First-principles data

* Cu4CaBaO4 [I-4m2, #119]: DFT (LDA) CBM effective mass 0.37 m₀
* ZrHf3N4 [Cmmm, #65], +1.5% biaxial strain in the (001) plane, other dimensions held: DFT-PBEsol density of states within about 0.2 eV of the Fermi energy 0.309 states/eV per atom, strain energy per atom 10.15 meV/atom, average in-plane stress (tensile positive) 9.376 GPa
* beta-Si3N4, -0.5% uniaxial strain along [0001]: non-SCC DFTB (tight binding) cell volume per atom 10.4 A^3/atom [measured: unstrained Si3N4 (P63/m): volume 10.39 Å³/atom (200 K, diffraction)]
* Zr2SrPbO6 [Pmm2, #25]: DFT-PBE (remark: doubtful) directionally averaged hole effective mass (harmonic mean) 1.815 m₀
* Ni8GeSi7 [Pm], +2% biaxial strain in the (100) plane: GFN1-xTB (tight binding) (remark: doubtful: it relaxed to a cell whose proportions differ from the given one's by over 8%) cell volume per atom 14.1 A^3/atom
* pyrochlore Mn2Y2O7, spins ferromagnetic: DFT-r2SCAN theoretical electronic band gap 1.55 eV
* In2GeSiO7 [Cm], -1.5% biaxial strain in the (001) plane: DFT-r2SCAN cell length a 6.557 angstrom, length of lattice vector b 8.615 angstrom, unit cell dimension c 4.896 angstrom, mass density 5.421 g/cm³, average distance from each atom to its closest neighbor 1.754 angstrom, shortest O–neighbor distance in the first coordination shell 1.602 angstrom
* Ti3ZrO8 [P2/m, #10], -2% biaxial strain in the (010) plane: SevenNet-l3i5+D3(BJ) (machine-learned potential) cell volume per atom 10.9 A^3/atom